## monoclinic Sn4S5Se3 (Pm), Pm ordered phase, 50% dissimilar pairs
PBE+D3(BJ) results
remark: doubtful
electron band mass: 0.32 m_0

## rhombohedral Cd2SSe (R3m), under biaxial strain of +1% in the (0001) plane
HSE06@PBE results
calculated smallest valence-to-conduction band gap at the same k-point: 1.546 eV

## trigonal Ba2TiNbO6 (P-3m1)
LDA results
remark: doubtful: it includes the strain energy of another functional's geometry
formation energy: -3.30 eV/atom

## rhombohedral Au3CuI4 (R-3m)
PBE results
atomic volume: 26.6 Å^3/atom

## monoclinic NaZnO4 (P2/m), +1.5% [010] uniaxial strain, lateral dimensions fixed
LDA results
electronic DOS in a window of about ±0.2 eV centered on the Fermi energy: 0.734 states/eV per atom
E(ε) − E(0): 1.119 meV atom⁻¹
axial stress under uniaxial loading (tensile positive): 1.907 GPa

## CoAuIn4 (R-3m), -2.4% biaxial strain in the (10-10) plane
CHGNet 0.3.0 (machine-learned potential) results
E(ε) − E(0): 1.973 meV atom⁻¹
mean in-plane stress σ∥ (positive = tensile): -0.566 GPa

## tetragonal CsGaRe2O6 (P4/mmm), [100], [001] shear strain component = +3.38%
PBE results
calculated bandgap energy: 0.00 eV

## monoclinic NaHTeO4 (P2_1/c), using the NaHSeO4 cell parameters
PBE results
electron band mass: 0.55 m_0

## tetragonal NiIn3 (P4/mmm)
PBE results
K0: 50 GPa

## ω-niobium
PBE results
lowest Γ-point phonon frequency excluding acoustic modes (imaginary reported as negative): -167.8 cm-1

## rhombohedral Ga2Al2SbAs3 (R3m), (11-20)-plane biaxial strain: +4.5%, cell clamped out of plane
GFN1-xTB (tight binding) results
E(ε) − E(0): 37.86 meV atom⁻¹
mean in-plane stress σ∥ (positive = tensile): 5.104 GPa

## KMnH3 (Pm-3m)
PBEsol results
magnetic moment per atom: 0.00 Bohr magnetons per atom

## Fe7Ni (P-6m2)
PBEsol results
atomic volume: 9.9 Å^3/atom

## rhombohedral ScInGa2O6 (R3)
HSE06 results
calculated smallest valence-to-conduction band gap at the same k-point: 4.258 eV

## cubic niobium carbide
LAK results
atomic volume: 11.5 Å^3/atom
expt.: volume = 11.16 Å³/atom (diffraction)

## ScGe2SbS5, ultrathin sheet, -2% equibiaxial in-plane strain
PBE results
E(ε) − E(0): 7.273 meV atom⁻¹
mean in-plane 2D stress (positive = tensile): -3.998 N/m